Ca3Pt7Zn2 (C2/m), Al substituting for Zn, 1 in 6; r²SCAN; unit-cell parameter a: 9.485 Å; lattice parameter b: 5.476 Å; unit cell dimension c: 8.965 Å; mean dopant-site bond length (CN = 6): 2.523 Å; atomic volume change ΔΩ/Ω0: 0.095 %
RbMoCl₆ (R3̄m); r²SCAN; unit-cell parameter a: 9.523 Å; unit cell dimension c: 8.603 Å; volumetric mass density: 2.906 g/cm³; average nearest-neighbour interatomic distance: 2.483 Å; average bond length from Mo to its 6 closest atoms: 2.335 Å
Ni₃Cu₃S₈ (R3̄m); r²SCAN; unit-cell parameter a: 6.776 Å; unit cell dimension c: 16.59 Å
Sc₂Rh₅CuB₂ (P4/mbm), gallium incorporated on the boron sublattice, 1/8 substitution; r²SCAN; unit-cell parameter a: 9.211 Å; unit cell dimension c: 3.120 Å; mean dopant-site bond length (CN = 6): 2.397 Å; atomic volume change ΔΩ/Ω0: 2.277 %
double perovskite Sr2AlTaO6 (Fm-3m), Ag substituting for Sr, 1 in 8; r²SCAN; unit-cell parameter a: 7.777 Å; mean dopant-site bond length (CN = 12): 2.789 Å; atomic volume change ΔΩ/Ω0: -0.390 %
CsRbAuP (Amm2), germanium incorporated on the phosphorus sublattice (6-fold site), 1/8 substitution; r²SCAN; unit-cell parameter a: 6.648 Å; lattice parameter b: 10.67 Å; unit cell dimension c: 7.633 Å; mean dopant-site bond length (CN = 2): 2.496 Å; atomic volume change ΔΩ/Ω0: 1.312 %
B2 PdMg; r²SCAN; unit-cell parameter a: 3.152 Å; volumetric mass density: 6.930 g/cm³; average nearest-neighbour interatomic distance: 2.730 Å; average bond length from Mg to its 8 closest atoms: 2.730 Å; vs experiment: a = 3.16 Å (diffraction)
WTiSiGe3 (C2); r²SCAN; unit-cell parameter a: 4.831 Å; lattice parameter b: 8.684 Å; unit cell dimension c: 4.938 Å
Cu2ZrSSeTe (P-1), As substituting for Te, 1 in 4; r²SCAN; unit-cell parameter a: 3.896 Å; lattice parameter b: 7.031 Å; unit cell dimension c: 9.956 Å; mean dopant-site bond length (CN = 3): 2.465 Å; atomic volume change ΔΩ/Ω0: -3.896 %
Li₅GaS₄ (P2₁/m), selenium incorporated on the sulfur sublattice (site 1 of 3), 1/16 substitution; HSE06; unit-cell parameter a: 6.262 Å; lattice parameter b: 7.828 Å; unit cell dimension c: 6.880 Å; mean dopant-site bond length (CN = 7): 2.588 Å; atomic volume change ΔΩ/Ω0: 0.885 %
Ruddlesden-Popper K₃Ni₂F₇, oxygen incorporated on the fluorine sublattice (site 3 of 3), 1/14 substitution; r²SCAN (remark: not the ground state); unit-cell parameter a: 3.982 Å; unit cell dimension c: 21.12 Å; mean dopant-site bond length (CN = 2): 1.876 Å; atomic volume change ΔΩ/Ω0: -0.761 %
ordered PtS₀.₇₅Se₁.₂₅, tin incorporated on the platinum sublattice (site 3 of 4) in a sheet, 1/12 substitution; r²SCAN; unit-cell parameter a: 3.647 Å; lattice parameter b: 12.63 Å; thickness between the outermost atoms: 2.920 Å; mean dopant-site bond length (CN = 6): 2.662 Å; areal strain based on area per atom: 0.388 %
V (vanadium metal) (Im3̄m), titanium on a lattice site, Ti doping level: 6.25%; r²SCAN; unit-cell parameter a: 2.999 Å; mean dopant-site bond length (CN = 8): 2.645 Å; atomic volume change ΔΩ/Ω0: 1.566 %
B2 YAl; r²SCAN; unit-cell parameter a: 3.599 Å; vs experiment: a = 3.754 Å (CsCl type, 298 K)
ordered Mg₀.₈₇₅Zn₀.₁₂₅O (Cm); HSE06; unit-cell parameter a: 21.09 Å; lattice parameter b: 3.280 Å; unit cell dimension c: 5.674 Å
Ti₆TaIn₅ (Cmmm), tin incorporated on the indium sublattice (site 1 of 3), Sn doping level: 6.67%; r²SCAN; unit-cell parameter a: 4.292 Å; lattice parameter b: 13.08 Å; unit cell dimension c: 8.004 Å; mean dopant-site bond length (CN = 12): 3.007 Å; atomic volume change ΔΩ/Ω0: 0.114 %
AuCuZn2 (Pmmn), Co substituting for Cu, 1 in 8; r²SCAN; unit-cell parameter a: 4.415 Å; lattice parameter b: 5.596 Å; unit cell dimension c: 4.561 Å; mean dopant-site bond length (CN = 12): 2.716 Å; atomic volume change ΔΩ/Ω0: -0.084 %
Zr5CoPb3 (P63/mcm), Ni substituting for Co, 1 in 4; GGA-PBEsol; unit-cell parameter a: 8.689 Å; unit cell dimension c: 5.824 Å; mean dopant-site bond length (CN = 6): 2.605 Å; atomic volume change ΔΩ/Ω0: 0.098 %
SiO₂ (silicon dioxide) (Pnnm), germanium incorporated on the silicon sublattice, 1/16 substitution; HSE06; unit-cell parameter a: 5.042 Å; lattice parameter b: 8.899 Å; atomic volume change ΔΩ/Ω0: 0.313 %
TlSe-type In₀.₅Ga₀.₅Se (I4/mcm), mercury incorporated on the gallium sublattice, 1/8 substitution; r²SCAN; unit-cell parameter a: 8.138 Å; unit cell dimension c: 6.213 Å; mean dopant-site bond length (CN = 4): 2.656 Å; atomic volume change ΔΩ/Ω0: -0.454 %
Ba₂Ag₄BiAs₃ (P4̄m2); r²SCAN; unit-cell parameter a: 4.639 Å; unit cell dimension c: 11.54 Å; volumetric mass density: 7.625 g/cm³; average nearest-neighbour interatomic distance: 2.856 Å; average bond length from Bi to its 4 closest atoms: 2.872 Å
Sr₂CoVO₆ (Fm3̄m); GGA-PBEsol; unit-cell parameter a: 7.538 Å; volumetric mass density: 5.911 g/cm³; average nearest-neighbour interatomic distance: 2.037 Å; average bond length from Sr to its 12 closest atoms: 2.665 Å
Ba3RhC3N3 (P63/m), Al substituting for C, 1 in 12; r²SCAN; unit-cell parameter a: 9.285 Å; unit cell dimension c: 5.846 Å; mean shortest interatomic distance from the doping site: 1.750 Å; atomic volume change ΔΩ/Ω0: 2.575 %
Ag₂HgSnS₂Se₂ (Fmm2), arsenic incorporated on the sulfur sublattice, As doping level: 25%; r²SCAN; unit-cell parameter a: 8.433 Å; lattice parameter b: 8.311 Å; unit cell dimension c: 12.08 Å; mean dopant-site bond length (CN = 4): 2.581 Å; atomic volume change ΔΩ/Ω0: 0.263 %
AgGaTe2 (P21/c); HSE06; unit-cell parameter a: 8.394 Å; lattice parameter b: 8.427 Å; unit cell dimension c: 7.573 Å; volumetric mass density: 5.889 g/cm³; average nearest-neighbour interatomic distance: 2.678 Å; β angle of the conventional unit cell: 114.3 °; vs experiment: AgGaTe2 (chalcopyrite, I-42d): density 6.05 g/cm³ (X-ray)
SrTiPt₂Al (I4̄m2), tin incorporated on the aluminum sublattice, 1/5 substitution; r²SCAN; unit-cell parameter a: 4.222 Å; unit cell dimension c: 11.50 Å; mean dopant-site bond length (CN = 4): 2.711 Å; atomic volume change ΔΩ/Ω0: 1.253 %
Ru₂NiCuAl₄ (I4mm); r²SCAN; unit-cell parameter a: 4.020 Å; unit cell dimension c: 12.69 Å; volumetric mass density: 6.999 g/cm³; average nearest-neighbour interatomic distance: 2.506 Å; minimum interatomic distance: 2.472 Å
Au₄In₃SnSb₄ (Cm), gallium incorporated on the indium sublattice (next to 4 Au, 3 Sb and 3 Sn), 1/9 substitution; r²SCAN; unit-cell parameter a: 8.049 Å; lattice parameter b: 4.662 Å; unit cell dimension c: 16.31 Å; mean dopant-site bond length (CN = 10): 3.083 Å; atomic volume change ΔΩ/Ω0: -0.586 %
In2AlAsSb2 (P3m1), Si substituting for Al (next to 4 Sb), 12.5% Si; GGA-PBEsol; unit-cell parameter a: 4.428 Å; unit cell dimension c: 21.62 Å; mean dopant-site bond length (CN = 4): 2.650 Å; atomic volume change ΔΩ/Ω0: 0.178 %
CoMn₂TiO₆ (R3), tin incorporated on the manganese sublattice (site 1 of 2), 1/8 substitution; r²SCAN; unit-cell parameter a: 5.063 Å; mean dopant-site bond length (CN = 6): 2.060 Å; atomic volume change ΔΩ/Ω0: 2.644 %
TaS₂ (tantalum(IV) sulfide) (R3̄m), tin incorporated on the tantalum sublattice, 1/8 substitution; r2SCAN+rVV10; unit-cell parameter a: 3.445 Å; unit cell dimension c: 35.74 Å; mean dopant-site bond length (CN = 6): 2.541 Å; atomic volume change ΔΩ/Ω0: 3.466 %
In₆CP₂ (P1̄); r²SCAN; unit-cell parameter a: 3.779 Å; lattice parameter b: 6.442 Å; unit cell dimension c: 8.386 Å; volumetric mass density: 6.507 g/cm³; average nearest-neighbour interatomic distance: 2.527 Å; average bond length from P to its 6 closest atoms: 2.709 Å